Computed values

Calculations on Ca$_2$MnSe$_3$ (#63) with AK13 yield a max. atomic spin moment m$_s$ of 4.378 μB. With LDA, we obtain for a freestanding sheet of CrSCl (#156) (1-layer slab) a max. atomic spin moment m$_s$ of 2.710 μB, a MAE per atom (> 0 for easy axis) of 0.025 meV per atom, a magnetocrystalline anisotropy energy per unit film area (positive for an easy axis) of 0.127 mJ/m² and a μ$_{orb}$ of the most magnetic element of -0.013 μB. With SCAN+rVV10, we obtain for Au substituting for Ge in orthorhombic CuGeO3 (Pmma) (1 in 6) (remark: not the ground state) a max. atomic spin moment m$_s$ of 0.696 μB. With PBEsol, we obtain for BaOsCoO$_6$ (#149) a max. atomic spin moment m$_s$ of 0.430 μB. Calculations on a (101)-cut slab of Ti$_3$RuZn$_2$ (~9 Å slab cut parallel to {310} of the cubic parent structure, with Zr occupying the outermost Ti sites) with HSE12s (remark: doubtful) yield a max. atomic spin moment m$_s$ of 1.289 μB. With HSE03, we obtain for a (100)-oriented BaMnN$_3$ surface (#63) (thickness t = 6.2 Å) (remark: doubtful: the cells may differ in a second way, such as a distortion that only some of them made, so their differences needn't come from the stated change) a max. atomic spin moment m$_s$ of 2.231 μB. Calculations on Cu$_4$O$_3$ (#141) with HSE06 yield a max. atomic spin moment m$_s$ of 0.725 μB. When it is measured, the ordered moment is 0.46 μB (for Cu, on Cu²⁺, the only magnetic site, by neutron diffraction, on a natural single crystal). With mTASK, we obtain for MnHfAs$_2$O$_8$ (#119) (remark: not the ground state) a max. atomic spin moment m$_s$ of 4.716 μB.